Computed values

## FeMgRb2H6 (space group P-3m1), (11-20) surface plane, 9.0 Å slab
HSE06 results
distance between the film's outermost nuclei: 8.155 Å
shortest distance between two atoms: 1.631 Å

## TiZn2Cu4GeS8 (space group Pm)
PBEsol results
energy of formation: -0.63 eV/atom

## beta-cobalt metal
r2SCAN results
volume: 10.8 Å³/atom
measured: volume 11.13 Å³/atom (291 K, diffraction)

## Nb2PtNi (space group P4/mmm), Pd substituting for Ni, 1 in 8
PBEsol results
density of states within about 0.4 eV of the Fermi level: 0.719 states/eV per atom

## B1 ytterbium monoarsenide
r2SCAN results
remark: doubtful
lattice constant a: 5.774 Å
measured: a = 5.698 Å (NaCl type)

## Ru3Sr2O8 (space group C2/m), (110) surface plane, 5.4 Å slab
HISS results
remark: doubtful: this k-mesh is coarse for a metal
electron affinity: 2.59 eV

## U2PtC2 (space group I4/mmm)
CHGNet 0.3.0 (machine-learned potential) results
volume: 15.4 Å³/atom

## CaSc4Zn5 (space group P4/mmm)
r2SCAN+D3(BJ) results
volume: 19.0 Å³/atom

## Cu3Ag5Co4 (space group P3m1)
optB88-vdW results
remark: doubtful: it includes the strain energy of another functional's geometry
energy of formation: 0.22 eV/atom

## AlPt3 (space group I4/mcm), Au_Al, site fraction 1/8
HSE06 results
density of states within about 0.4 eV of the Fermi level: 0.535 states/eV per atom

## W3TaN4 (space group C2)
HSE06 results
energy of formation: -0.37 eV/atom

## FrCuF3 (space group I4/mcm), (100) surface, 6.6 Å film
r2SCAN results
remark: doubtful
work function: 5.60 eV

## Cu5Au6 (space group Immm), Zn_Au (next to 5 Au and 6 Cu), site fraction 1/18
PBEsol results
substitution energy: -0.22 eV

## CdLaCsTe3 (space group Cmcm), v_La⁰, 36 atoms per supercell
HSE06 results
remark: doubtful
theoretical widest gap near the Fermi level: 0.759 eV

## Ag3Sc3Te2Se4 (space group C2/m)
PBEsol results
remark: doubtful: the gap is so narrow that the bands may be inverted
mean electron mass: 0.44 m_e

## SnCuBa (space group P-6m2), Ni_Cu, site fraction 1/8
LDA results
density of states within about 0.4 eV of the Fermi level: 0.775 states/eV per atom